{"compound": "TiReS2Se2", "system": "2D slab", "method": "r2SCAN", "N(E) within ~0.2 eV of E_F [states/eV per atom]": 0.279}
{"compound": "rhombohedral Ti5AlSiC3", "space_group": "#160", "method": "vdW-DF-C09", "N(E) within ~0.2 eV of E_F [states/eV per atom]": 0.333}
{"compound": "SnHg3Se3Te", "space_group": "P4mm", "method": "LDA", "N(E) within ~0.2 eV of E_F [states/eV per atom]": 0.332}
{"compound": "hexagonal ScFeGe", "space_group": "#189", "system": "+0.5% equibiaxial strain in (10-10)", "method": "LDA", "N(E) within ~0.2 eV of E_F [states/eV per atom]": 1.141, "spin polarization near the Fermi level [%]": -52.27, "largest atomic spin magnetic moment [μ_B]": 1.690, "lab value": "ScFeGe (P-62m): ordered moment 0.53 μB (for Fe, at 4 K, by neutron diffraction, on a single crystal)"}
{"compound": "orthorhombic Fe3Pt2Ni3", "space_group": "#47", "method": "PBE", "N(E) within ~0.2 eV of E_F [states/eV per atom]": 0.682, "spin polarization near the Fermi level [%]": -42.17, "largest atomic spin magnetic moment [μ_B]": 2.897}
{"compound": "C11b TaNi2", "system": "+2.25% equibiaxial strain in (100)", "method": "PBE+SOC", "N(E) within ~0.2 eV of E_F [states/eV per atom]": 0.519, "average electron speed at the Fermi level [10⁵ m/s]": 3.607}
{"compound": "hexagonal Na2InSn", "space_group": "#194", "method": "PBE+D3(BJ)", "N(E) within ~0.2 eV of E_F [states/eV per atom]": 0.488, "second-order elastic constant C11 [GPa]": 15.10, "second-order elastic constant C12 [GPa]": 52.20, "second-order elastic constant C13 [GPa]": 7.75, "second-order elastic constant C33 [GPa]": 43.30, "second-order elastic constant C44 [GPa]": 8.99}
{"compound": "monoclinic Co2Ni2GeSi3", "space_group": "#6", "system": "-1.5% equibiaxial strain in (100)", "method": "PBE", "N(E) within ~0.2 eV of E_F [states/eV per atom]": 0.342}
{"compound": "monoclinic Pt2PdNiSi4", "space_group": "#6", "method": "LDA", "N(E) within ~0.2 eV of E_F [states/eV per atom]": 0.279}
{"compound": "tetragonal Ti3BC2", "space_group": "#139", "system": "external pressure of 16 GPa", "method": "TPSS", "N(E) within ~0.2 eV of E_F [states/eV per atom]": 0.263}
{"compound": "trigonal WMoN2", "space_group": "#156", "system": "-1% equibiaxial strain in (10-10)", "method": "PBEsol", "N(E) within ~0.2 eV of E_F [states/eV per atom]": 0.333, "E_strain [meV per atom]": 5.046, "mean in-plane normal stress in the tension-positive convention [GPa]": -8.125}
{"compound": "tetragonal Bi2O2Te", "space_group": "#139", "method": "PBEsol", "N(E) within ~0.2 eV of E_F [states/eV per atom]": 0.045}